| Crystal | Space group | System | Functional | Remark | Result | observed |
|---|---|---|---|---|---|---|
| VReS3Se | P3m1 | on the lattice of SnReS3Se | PBE+D3(BJ) | - | DOS near EF (about ±0.4 eV) 0.546 states/eV per atom; degree of spin polarisation around EF -13.38 %; highest spin magnetic moment among all atomic sites 0.727 μB | - |
| ordered Si0.5Ge0.5 | P3m1 | - | Tersoff (force field) | - | atomic volume 21.3 Å^3/atom | - |
| WBiI | P-6m2 | - | rev-vdW-DF2 | - | cell parameter a 3.394 Å; c lattice constant 15.32 Å; crystallographic density Dx 11.29 g/cm³; mean nearest-neighbour distance 2.866 Å; distance from tungsten to the closest atom in its first coordination shell 2.831 Å; longest W bond length in the first coordination shell 2.901 Å | - |
| In3PAs2 | Pmm2 | - | r2SCAN+D3(BJ) | - | hole effective mass (harmonic mean over directions) 0.077 m0 | - |
| La2RuAlO6 | P4/mmm | - | DFT-PBE | doubtful | total magnetic moment per atom 0.07 μB/atom | - |
| SnTi2PbO6 | P4mm | -0.75% biaxial strain in the (110) plane | DFT-r2SCAN | - | atomic volume 13.2 Å^3/atom | - |
| MnScSi | P-62m | spins alternating (0001) planes | DFT-PBEsol | - | crystallographic density Dx 4.676 g/cm³; mean nearest-neighbour distance 2.532 Å | MnScSi (Fe2P type, P-62m): density 4.44 g/cm³ (X-ray density, X-ray diffraction) |
| Co3MoGe4 | R3 | - | WC | - | total magnetic moment per atom 0.09 μB/atom | - |
| TaWCN | P3m1 | - | DFT-r2SCAN | - | DOS near EF (about ±0.4 eV) 0.274 states/eV per atom | - |
| beta-silicon nitride | P63/m | -1% biaxial strain in the (0001) plane | DFT-PBEsol | - | hole effective mass (harmonic mean over directions) 0.970 m0; strain energy 3.756 meV/atom; direction-averaged in-plane stress σip (positive for tension) -5.620 GPa | - |
| Ru2GdSi2 | I4/mmm | - | r2SCAN+rVV10 | - | DOS near EF (about ±0.2 eV) 0.473 states/eV per atom; degree of spin polarisation around EF -10.07 %; highest spin magnetic moment among all atomic sites 6.833 μB | ordered moment 6.98 μB (tetragonal ThCr2Si2-type, for Gd, 5 K, neutron powder diffraction) |
| MoBaP2O8 | C2/m | +2% uniaxial strain along [001] | DFT (LDA) | - | total magnetic moment per atom 0.17 μB/atom | - |